Simulation summary

| compound | symmetry | case | measured | functional | remark | result |
|---|---|---|---|---|---|---|
| Mn3Fe2Co2 | R3m, #160 | (11-20) surface plane, 3.6-Å-thick slab | - | MEAM (force field) | - | surface formation energy 1.92 J m-2 |
| SrAu3Zn2 | P6/mmm, #191 | Li substitutional on Zn (Li_Zn), with 25% lithium | - | r²SCAN+SOC | doubtful | density of states N(E) averaged over approximately E_F ± 0.4 eV 0.349 states/eV per atom |
| La3RhAl3Ge2 | P31m, #157 | neutral Ge antisite on the Al site (Ge_Al), 27 atoms per supercell | - | r²SCAN+SOC | - | density of states N(E) averaged over approximately E_F ± 0.4 eV 0.411 states/eV per atom |
| wurtzite ZnSe | P63mc, #186 | C substitutional on Se (C_Se), substitution level 1/18 | - | DFT-LDA | doubtful | net spin magnetisation per cell 0.274 μ_B; largest on-site spin moment 0.090 μ_B |
| MoSi2-type Au2Al | I4/mmm | (100) surface, 8.3 Å film | - | vdW-DF-cx | - | density of states N(E) averaged over approximately E_F ± 0.2 eV 0.306 states/eV per atom |
| Pb4SnS4Se | Cm, #8 | (010) surface plane, 6.3-Å-thick slab | - | HSE06 hybrid DFT | - | average distance from each atom to its closest neighbor 2.625 Å; z_max − z_min of the slab's atomic positions 4.285 Å; minimum atomic pair distance r_min 2.491 Å |
| wolframite-type GaTaO4 | P2/c | (010) surface, 5.6 Å film | bulk GaTaO4 (P2/c): band gap = 4.61 eV (powder, diffuse reflectance) | SOGGA | doubtful: the cells may differ in a second way, such as a distortion that only some of them made, so their differences needn't come from the stated change | calculated energy gap 3.59 eV |
| BaZnSe2 | P42/m | (101) surface, 8.5 Å film | - | HSE03+SOC | - | calculated smallest valence-to-conduction band gap at the same k-point 2.888 eV |
| TaW3S2Se6 | Pm, #6 | Sb substitutional on Se (Sb_Se) (site 5 of 6), substitution level 1/12 | - | rVV10 | - | substitution energy E_sub 1.95 eV |
| MgLa2Al | P4/mmm | Zn substituting for Al, 1 in 8 | - | AM05 | - | density of states N(E) averaged over approximately E_F ± 0.4 eV 0.870 states/eV per atom |
| Ti4Nb3 | I4/mmm, #139 | (110) surface plane, 9.2-Å-thick slab | - | MACE-MPA-0 (machine-learned potential) | - | surface formation energy 1.80 J m-2 |
| La2Al2Ge | Cmcm, #63 | - | - | rMS-RPBEl | doubtful: it includes the strain energy of another functional's geometry | formation energy from the elements -0.67 eV/atom |